Calculated properties

## cubic Rb2KGaF6 (#225)
LDA results
energy of formation: -3.02 eV/atom

## orthorhombic ZnPt(CN)2 (#63)
r2SCAN results
energy of formation: 0.09 eV/atom

## tetragonal Er2NiSb2 (#115)
r2SCAN results
energy of formation: -1.13 eV/atom

## monoclinic RbSrTiNbO6 (#8)
r2SCAN results
energy of formation: -3.06 eV/atom

## chalcopyrite TlCuS2 (#122)
PBE results
energy of formation: -0.23 eV/atom
observed: formation enthalpy -93.59 kJ/mol (298 K, EMF with Cu4RbCl3I2 solid electrolyte)

## monoclinic MoAs2P2 (#15)
r2SCAN results
energy of formation: -0.20 eV/atom

## CrHfF6 (I4/mmm)
r²SCAN+U results
energy of formation: -3.54 eV/atom

## tetragonal ThTiF8 (#125)
r²SCAN+rVV10 results
energy of formation: -3.98 eV/atom

## monoclinic NaTl2FeO6 (#14)
r²SCAN+U results
energy of formation: -1.06 eV/atom

## Cs2PtBi2 (Cmmm), no spin
r²SCAN+rVV10 results
energy of formation: -0.37 eV/atom

## Ba2ZrTiO6 (Amm2)
r²SCANh results
energy of formation: -3.52 eV/atom

## monoclinic Li13Co6RuO20 (#8)
r²SCAN+U results
energy of formation: -1.68 eV/atom